r2SCAN-L gives VPt3 (Pm-3m) (+1% biaxial strain in the (001) plane) a mean atomic volume of 15.2 Å³ per atom. In experiments on unstrained VPt3 (Pm-3m), the volume is 14.59 Å³/atom (diffraction).
GGA-PBEsol predicts that Co₅Ge₆Pd₃Sn₂Sr₄ (Fmm2) has a mean atomic volume of 18.3 Å³ per atom.
GGA-PBEsol gives Ag₂GeHgSeTe₃ (Ama2) a mean atomic volume of 29.9 Å³ per atom.
r2SCAN+D3(BJ) gives Mo3S2Se2Te2 (P3m1) a mean atomic volume of 21.7 Å³ per atom.
HSE06 hybrid DFT gives Pb₂Rh₂U (I4/mmm) a mean atomic volume of 22.8 Å³ per atom.
r2SCAN meta-GGA gives Al₃In₄Sb₇ (R3m) (14% unlike-species pairs, R3m ordering) a mean atomic volume of 32.7 Å³ per atom.
MACE-MPA-0 (machine-learned potential) predicts that CoFeRh₈ (Cmmm) has a mean atomic volume of 13.8 Å³ per atom.
HSE06 hybrid DFT predicts that Al₂CuIr (Cmme) (under 1.5 GPa) has a mean atomic volume of 13.2 Å³ per atom.
GGA-PBEsol predicts that GePtSi (I-4) has a mean atomic volume of 17.0 Å³ per atom.
HSE06 hybrid DFT predicts that Au₂K₂Te₄Ti (C222) has a mean atomic volume of 31.4 Å³ per atom.
PET-OMat-S (machine-learned potential) gives GaAl3B2N6 (P3m1) (at 2.5 GPa) a mean atomic volume of 9.2 Å³ per atom.
GGA-PBEsol predicts that BiHfSc (P4/nmm) has a mean atomic volume of 23.3 Å³ per atom.
GGA-PBEsol gives Li₃NpS₄ (C2/c) a mean atomic volume of 17.9 Å³ per atom.
r2SCAN meta-GGA predicts that HfNiSi₄V₂ (Pm) has a mean atomic volume of 13.7 Å³ per atom.
r2SCAN meta-GGA predicts that Y2CoAuO6 (R-3) has a mean atomic volume of 11.8 Å³ per atom.
MACE-MPA-0 (machine-learned potential) gives CoNiSi (Pnma) (at 20 GPa) a mean atomic volume of 9.9 Å³ per atom.
GGA-PBEsol gives Se₂SnTe₂Zn₃ (R3m) a mean atomic volume of 22.2 Å³ per atom.
r2SCAN+rVV10 gives Mo₂Se₄SnTe₂ (Cm) a mean atomic volume of 24.4 Å³ per atom.
PET-OMAD-S (machine-learned potential) predicts that Sc4In2GaN7 (I4mm) (+1.6% uniaxial strain along [001]) has a mean atomic volume of 11.5 Å³ per atom.
r2SCAN meta-GGA gives ordered Si₀.₅Sn₀.₅ (I-4) ((001) in-plane biaxial strain of +1.6%) a mean atomic volume of 27.4 Å³ per atom.
HSE06 hybrid DFT predicts that Al₇Pt₅ (Amm2) has a mean atomic volume of 15.0 Å³ per atom.
r2SCAN meta-GGA gives AsCo₂GaNb₂ (I-42d) a mean atomic volume of 15.2 Å³ per atom.
N12 gives CHf₄N (I-4m2) a mean atomic volume of 15.5 Å³ per atom.
DFT-LDA predicts that MgZnSe2 (R3m) has a mean atomic volume of 23.5 Å³ per atom.
GFN1-xTB (tight binding) predicts that Zr5S8 (R-3m) (remark: doubtful: it relaxed to a cell whose proportions differ from the given one's by over 8%) has a mean atomic volume of 22.2 Å³ per atom.
PET-OMat-S (machine-learned potential) predicts that CdEu (Pnma) has a mean atomic volume of 32.4 Å³ per atom.
GGA-PBEsol gives MgCu2SiS2TeSe (P1) a mean atomic volume of 21.0 Å³ per atom.
PET-OMat-S (machine-learned potential) predicts that Gd2S3-type yttrium sesquioxide (Pnma) (ε_[010] = -1%, uniaxial) has a mean atomic volume of 13.0 Å³ per atom. In the lab, unstrained Y2O3 (Ia-3) shows a volume of 14.81 Å³/atom (diffraction).
GGA-PBEsol gives Cu₆PbSe₈W (F-43m) a mean atomic volume of 22.4 Å³ per atom.
GAM predicts that Co₂Lu₃Zn (P4/mmm) has a mean atomic volume of 20.1 Å³ per atom.
PET-OMAD-S (machine-learned potential) predicts that AgMgY₂ (P4mm) (remark: doubtful: it relaxed to a cell whose proportions differ from the given one's by over 8%) has a mean atomic volume of 24.6 Å³ per atom.
r2SCAN+D3(BJ) predicts that GaIn₂SSe₂ (P3m1) (under 1.5 GPa) has a mean atomic volume of 25.5 Å³ per atom.